- Lu2Cr7N9 in C2/m: HSE06 calculated band gap 2.02 eV
- Ag2Se in C2/m: DD-r2SCANH with spin-orbit coupling excess of the least direct gap over the band gap by DD-r2SCANH 0.10 eV
- WGa in Cmce: r²SCAN volume 17.1 Å³ per atom
- manganese tin oxide MnSnO4 in I41md, (310)-oriented surface: r2SCAN+U surface energy 1.33 J/m²
- rubidium lead oxide Rb3PbO in R-3m: r2SCAN+rVV10 formation energy -0.72 eV per atom
- LaNiInRuO6 in Pc: r2SCAN+U density 7.23 g/cm³, energy above competing phases 64 meV/atom
- titanium arsenide Ti5As2 in Pmc21: r2SCAN+rVV10 magnetic moment 0.00 μB per atom
- gallium chromium molybdenum telluride GaCrMoTe4 in P21/m: r2SCAN+rVV10 formation energy -0.30 eV per atom
- lanthanum zinc nickel sulfide La2ZnNiS5 in I4/mmm: r2SCAN+rVV10 magnetic moment 0.00 μB per atom
- calcium yttrium nickel fluoride CaYNiF7 in P21: r2SCAN+U largest atomic moment 1.75 μB, magnetisation 0.00 T, lead of parallel spins over the best other order -15.9 meV per magnetic atom
- iron niobium oxide Fe2Nb4O13 in C2/m: HSE06 formation energy -2.46 eV per atom
- MgIr2Zn5 in P4/mmm: r²SCAN shear modulus 57 GPa
- BaMn2Sb2 in I4/mmm: HSE06 calculated band gap 0.78 eV; vs expt.: band gap 0.41 eV (tetragonal ThCr2Si2-type, four-probe electrical resistivity)
- zinc beryllium selenide ZnBeSe2 in Pna21: r²SCAN volume 19.8 Å³ per atom
- Mg2TiS4 in Cmmm: the RPA on formation and cohesion (on r2SCAN's orbitals) (remark: from hcp Ti) formation energy by the RPA -1.58 eV per atom
- SiTeSe in C2/m: r2SCAN+rVV10 calculated band gap 0.99 eV